Computed values

Al4P3Sb in Amm2, orthorhombic, -1.2% strain applied along the [100] axis by DFT-r2SCAN (remark: without LO-TO splitting) → maximum zone-center phonon frequency (no LO-TO splitting) 434 1/cm
B19 WIr in Pmma, orthorhombic, -1.5% equibiaxial strain in (010) by DFT-PBEsol (remark: without LO-TO splitting) → maximum zone-center phonon frequency (no LO-TO splitting) 204 1/cm
CaAuAs in P-62m, hexagonal by mBEEF → E_f -0.9 eV/atom
YAu2Si2 in I4/mmm by PET-OMat-S (machine-learned potential) → E_f -0.6 eV/atom
Ga3AlN3As in P3m1, +3.6% shear strain between [1-100] and [11-20] by r2SCAN+SOC → calculated energy gap 0.0 eV
BaCo2F6 in P-31m, trigonal, +2.4% strain along the [11-20] axis, no transverse cell relaxation by AM05+U → calculated energy gap 3.5 eV
Sr4PbTe4Se in Cm, monoclinic by SevenNet-l3i5 (machine-learned potential) → E_f -1.5 eV/atom
Hg2SeTe in P3m1, +0.75% uniaxial strain along [1-100] by DFT-PBEsol → volume per atom 32 Å³ per atom
C40 CrSi2 in P6222, hexagonal by DFT-HSE06 → calculated smallest direct gap 1.621 eV; vs measured: smallest direct gap 0.67 eV (optical absorption)
In2TeSe in P-6m2, hexagonal by PET-OMAD-S+D3(BJ) (machine-learned potential) → G_Hill 16.36 GPa, Hill Young's modulus E_H 41.80 GPa, C11 60.41 GPa, C12 24.90 GPa, C13 17.08 GPa, C33 47.17 GPa
AuPt3 in Pmmm, orthorhombic, constrained to the RhPt3 lattice by DFT-PBEsol → calculated energy gap 0.0 eV
Hf4AlPb in I422, tetragonal by DFT-HSE06 → lowest Γ-point phonon frequency excluding acoustic modes (imaginary reported as negative) 56.79 1/cm
BSi2P in I-42d, at 12 GPa by DFT-PBEsol (remark: without LO-TO splitting) → maximum zone-center phonon frequency (no LO-TO splitting) 839 1/cm
CaAg2In in Fm-3m, cubic, external pressure of 6 GPa by DFT-HSE06 → density of states within about 0.2 eV of the Fermi energy 0.357 states/eV per atom, average v_F 9.247 10⁵ m/s
Pb2SnSeTe2 in Cm by DFT-r2SCAN (remark: doubtful: the cells may differ in a second way, such as a distortion that only some of them made, so their differences needn't come from the stated change) → volume per atom 32 Å³ per atom
HfAu2Mg in P4/mmm, tetragonal by DFT-HSE06 → calculated energy gap 0.0 eV
C11b Ti2Pd by DFT-r2SCAN → volume per atom 16 Å³ per atom; vs measured: volume 16.00 Å³/atom (diffraction)
Cs2NaRhCl6 in P-3m1 by DFT-PBEsol → bulk modulus K 9 GPa
Sn3S2Se4 in P3m1, trigonal by rVV10 (remark: doubtful) → average electron effective mass 0.29 m₀
HfTe2 in P-3m1 by DFT-PBEsol → density of states within about 0.4 eV of the Fermi energy 0.317 states/eV per atom, G_Hill 21.89 GPa, Hill Young's modulus E_H 51.99 GPa, C11 75.42 GPa, C12 15.19 GPa, C13 10.94 GPa
Al2PAs in P-4m2, tetragonal, +2.4% strain applied along the [001] axis by DFT-PBEsol → volume per atom 22 Å³ per atom
Hg2ZnSe3 in P3m1, trigonal by Stillinger-Weber (force field) → lowest Γ-point phonon frequency excluding acoustic modes (imaginary reported as negative) 38.16 1/cm
ZrAuAl in Amm2 by MACE-MPA-0 (machine-learned potential) → volume per atom 19 Å³ per atom
Cs5H4F in C2/m, monoclinic by DFT-PBEsol → lowest Γ-point phonon frequency excluding acoustic modes (imaginary reported as negative) 34.75 1/cm